Calculated properties

HSE06 run on AgPtPS2 in Cmc21 finished: calculated band gap = 0.96 eV
HSE06 run on gadolinium copper oxide GdCuO₃ in Pnma finished: calculated band gap = 1.60 eV
B3LYP run on Zn₁₆O₁₅Te in Cm finished: calculated band gap = 1.97 eV
DD-r2SCANH run on magnesium chromate (MgCrO₄) in C2/m finished: calculated band gap = 5.16 eV
HSE06 run on delafossite AgScO2 in R-3m finished: calculated band gap = 3.54 eV; vs experiment: optical gap = 3.8 eV (powder, diffuse reflectance)
r2SCAN+rVV10 run on Ca-Cu compound Ca₃Cu₁₁ in Immm finished: calculated band gap = 0.00 eV
r²SCAN run on PtZnGa in Pnma finished: calculated band gap = 0.00 eV
r2SCAN+rVV10 run on Ba₂GeTe₄ in P2₁/m finished: calculated band gap = 0.72 eV
HSE06 run on Y3TaO7 in C2221 finished: calculated band gap = 5.17 eV
r2SCAN+rVV10 run on KNa2ErI6 in C2 (remark: 4f levels left out) finished: calculated band gap = 3.76 eV
r2SCAN+rVV10 run on lead aluminum tin telluride Pb₂₄AlSn₈Te₃₂ in Cm, spin polarisation off finished: calculated band gap = 0.00 eV
HSE06 run on ordered In₀.₁₂₅Ga₀.₈₇₅As in F4̄3m finished: calculated band gap = 1.00 eV
HSE06 run on Mn16FeCr7O32 in P-1 finished: calculated band gap = 2.73 eV
HSE06 run on ordered Mg₀.₅Zn₀.₅Te in P4̄m2 finished: calculated band gap = 2.47 eV
DD-RSH-CAM run on ordered Sc₀.₂₅Al₀.₇₅N in Cm finished: calculated band gap = 5.66 eV
r2SCANh run on Lu3SbO7 in Cmcm finished: calculated band gap = 4.52 eV
G0W0 with spin-orbit coupling run on spinel cadmium indate finished: calculated band gap = 2.83 eV
evGW0 run on Mg₂Si₅N₈ in Cc finished: calculated band gap = 5.62 eV
HSE06 run on Sn₃TeSe₂ in P3̄m1 (remark: without spin-orbit coupling) finished: calculated band gap = 0.00 eV
HSE06 run on SbAs3Te6 in P21/m finished: calculated band gap = 0.67 eV
r²SCAN run on Ti5CuSb3 in P63/mcm finished: calculated band gap = 0.00 eV
DD-r2SCANH with spin-orbit coupling run on titanium tin oxide Ti₃Sn₇O₂₀ in Cmmm finished: calculated band gap = 4.03 eV
HSE06+D3 run on CuAlSiTe₄ in I4̄ finished: calculated band gap = 1.38 eV
HSE06 run on sodium rhenium oxide Na₂ReO₃ in P2₁/m finished: calculated band gap = 2.83 eV